Calculations on RuCo₂Ni₂Si₁₀ (space group No. 160) with PBEsol yield a formation energy of -0.50 eV per atom.
Calculations on Rb₄HfSe₄ (space group No. 121) (ε_biax = +2.25% in the (001) plane, all other strains zero) with r2SCAN yield a calculated lowest direct bandgap of 2.618 eV.
With r2SCAN+D3(BJ), we obtain for NbS₂ (niobium disulphide) (space group No. 194) (-3% axial strain in the [11-20] direction) a DOS near EF (about ±0.4 eV) of 0.555 states/eV per atom, an E_strained − E_unstrained of 9.187 meV/atom and a uniaxial normal stress (compression negative) of -5.432 GPa.
With PBEsol, we obtain for C₁₂H₃₀I₄N₂ (space group No. 12) (external pressure of 1.5 GPa) (remark: doubtful) an orientationally averaged effective hole mass (harmonic average) of 5.626 m₀.
With SevenNet-0 (machine-learned potential), we obtain for Cr4N (space group Pm-3m) a compression modulus of 351 GPa.
With r2SCAN, we obtain for CdZn₅Se₄Te₂ (space group No. 157) (under biaxial strain of +0.8% in the (0001) plane) an average volume per atom of 25.9 Å³/atom.
With OFR2, we obtain for ScSe₄ (space group No. 124) an average volume per atom of 23.4 Å³/atom.
With LDA, we obtain for CoPd₄Zn (space group No. 123) a DOS near EF (about ±0.2 eV) of 0.754 states/eV per atom, a DOS spin polarization near EF of -51.51 %, a highest spin moment of any atom of 1.996 μB, a magnetocrystalline anisotropy energy (positive for an easy axis) of -0.062 meV/atom, an E_MCA/V (easy axis positive) of -0.756 MJ/m³ and a μ_orb of the most magnetic element of 0.077 μB.
With r2SCAN, we obtain for TiNbMo₂O₆ (space group No. 146) (remark: doubtful) a DOS spin polarization near EF of -89.86 %.
With PBE0, we obtain for SbB₄N₅ (space group No. 82) a calculated bandgap energy of 1.48 eV.
Calculations on Ti₆RuBi (space group No. 200) (external pressure of 6 GPa) with HSE06 yield an average volume per atom of 16.2 Å³/atom.
With rVV10, we obtain for WMo₃SSe₇ (space group No. 156) an a-axis length of 3.337 Å, a c of 26.11 Å, a mass per unit volume of 6.970 g/cm^3 and an average nearest-neighbour interatomic distance of 2.549 Å.
With M11-L, we obtain for FeB4 (space group Pnnm) (+3% biaxial strain in the (001) plane) a DOS near EF (about ±0.2 eV) of 0.362 states/eV per atom.
Calculations on RbNaPo (space group P4/nmm) with Hartree-Fock yield a median of the optical transition energies of 10.39 eV.
With rev-vdW-DF2, we obtain for W₂V₂STe₇ (space group No. 156) (under biaxial strain of -2% in the (0001) plane) a DOS near EF (about ±0.4 eV) of 0.487 states/eV per atom, a DOS spin polarization near EF of -7.01 %, a highest spin moment of any atom of 0.770 μB, an E_strained − E_unstrained of 9.269 meV/atom and an average in-plane stress (σxx + σyy)/2 (tensile > 0) of -2.969 GPa.
Calculations on AgRbK2Cl4 (space group P2/m) with PBEsol yield an average volume per atom of 29.5 Å³/atom.
Calculations on MnP (manganese phosphide) (space group No. 62) with r2SCAN (remark: doubtful) yield an average volume per atom of 12.0 Å³/atom. As measured, it has a volume of 12.34 Å³/atom (diffraction).
Calculations on Ti₂Ni₄CdGa (space group No. 123) (lattice parameters set to Ti₂Ni₄InGa values) with MS1 yield a DOS near EF (about ±0.2 eV) of 1.022 states/eV per atom.
Calculations on Ba₂FeNbO₆ (BFN) (space group No. 123) (input geometry with Cm symmetry) with MACE-MPA-0 (machine-learned potential) yield an average volume per atom of 14.0 Å³/atom.
With r2SCAN+rVV10, we obtain for Ni₂MoS₂Se₄ (space group No. 156) a mass per unit volume of 5.732 g/cm^3, an average nearest-neighbour interatomic distance of 2.392 Å, an a-axis length of 3.289 Å, a c of 18.35 Å and a ⟨d⟩ from the Ni site to its 6 NNs of 2.375 Å.
With HSE06, we obtain for rhombohedral cadmium metastannate (-1.2% axial strain in the [1-100] direction) a c of 15.13 Å, a mass per unit volume of 7.161 g/cm^3, an average nearest-neighbour interatomic distance of 2.077 Å, a minimum first-shell coordination distance d_min of Cd of 2.217 Å, a d_max from Cd to its first coordination shell of 2.493 Å and a mean lateral strain ε_lat of 0.448 %. Experimentally, unstrained CdSnO3 (ilmenite, R-3) has a = 5.454, c = 14.968 Å. Experimentally, unstrained CdSnO3 (perovskite type, Pnma) has a density of 7.615 g/cm³ (X-ray cell volume).
Calculations on CO₂ (carbon dioxide) (space group No. 60) (external pressure of 1 GPa) with SCAN0 yield a calculated lowest direct bandgap of 9.458 eV.
With r2SCAN, we obtain for RbAsS₃ (space group No. 71) (lattice parameters set to CsAsS₃ values) a calculated lowest direct bandgap of 1.748 eV.
With GFN1-xTB (tight binding), we obtain for Ga₄AlAsP₄ (space group No. 44) (+2.25% shear deformation between [100] and [010]) an E_strained − E_unstrained of 0.921 meV/atom and a shear component of the stress tensor of 0.584 GPa.